First-principles data

| formula | symmetry | system | method | volume [Å3/atom] | observed |
|---|---|---|---|---|---|
| MoLiSiAs | P4/nmm, tetragonal | - | r2SCAN meta-GGA | 14.5 | - |
| K3Tl5Cu12Te16 | P4/mmm | - | GGA-PBEsol | 25.9 | - |
| Zr4ZnP | P4/mcc | - | r2SCAN meta-GGA | 19.3 | - |
| MnScB2 | Pnma, orthorhombic | spin-unpolarized | r2SCAN meta-GGA | 10.2 | - |
| Ca3BiF4 | P4/mmm | - | r2SCAN meta-GGA | 17.7 | - |
| Mg5Na4Se5Cl4 | Pmn21, orthorhombic | spin-unpolarized | r2SCAN meta-GGA | 26.2 | - |
| Rh2Ni2LaGe | Cmmm, orthorhombic | - | r2SCAN meta-GGA | 15.8 | - |
| YZrCN | P4/mmm | - | r2SCAN meta-GGA | 13.8 | - |
| β-As2Te3 | - | - | optB86b-vdW | 28.1 | As2Te3 (C2/m): volume 28.35 Å³/atom (300 K, diffraction) |
| BiCa3O | Pm-3m, cubic | - | r2SCAN meta-GGA | 22.8 | - |
| Mn3GeC | R-3m, rhombohedral | - | GGA-PBE | 11.2 | Mn3GeC (I4/mcm): volume 11.68 Å³/atom (diffraction) |
| SrPt3As | P4mm | - | r2SCAN meta-GGA | 19.4 | - |
| BiCuBa2 | Fm-3m, cubic | - | HSE06 hybrid DFT | 36.6 | - |
| AgLiF4 | C2/c, monoclinic | - | HSE06 hybrid DFT | 12.8 | - |
| Ti2Ba3GeO9 | C2, monoclinic | - | r2SCAN meta-GGA | 12.5 | - |
| OsCa2LiH6 | Fm-3m, cubic | - | r2SCAN meta-GGA | 10.0 | - |
| brucite-type CdO2H2 | - | - | r2SCAN+D4 | 9.8 | CdO2H2 (Cm): volume 9.85 Å³/atom (diffraction) |
| Ti2Ba2SiO8 | Pc, monoclinic | - | PBE0 | 15.8 | - |
| CoTaSi | Pnma, orthorhombic | - | r2SCAN+rVV10 | 12.9 | - |
| Rh2MgSi | Fm-3m, cubic | - | GGA-PBEsol | 13.1 | - |
| HfNi2S2 | P-3m1, trigonal | - | r2SCAN meta-GGA | 14.0 | - |
| trigonal K2GeF6 | - | - | r2SCAN meta-GGA | 14.0 | volume 14.13 Å³/atom (diffraction) |
| BiSBr | Pnma, orthorhombic | - | rev-vdW-DF2 | 30.0 | volume 26.00 Å³/atom (diffraction) |
| RbBiO3 | Pm-3m | - | r2SCAN meta-GGA | 15.3 | - |
| K5V3F20 | P-1 | - | r2SCAN+rVV10 | 14.4 | - |
| CrSeI | P42/mmc | - | r2SCAN+rVV10 | 26.0 | - |
| Hg2MgCa | Fm-3m, cubic | - | r2SCAN meta-GGA | 23.4 | - |
| PtIr2Mg | Imm2, orthorhombic | - | r2SCAN meta-GGA | 14.7 | - |
| SiSeS | Cmmm | - | HSE06 hybrid DFT | 37.1 | - |
| Ba2HfSnO6 | Fm-3m | - | HSE06 hybrid DFT | 14.2 | - |
| trirutile V2LiF6 | - | - | r2SCAN+U | 11.2 | - |
| SnCuBiSr3Te6 | P63, hexagonal | - | r2SCAN meta-GGA | 35.0 | - |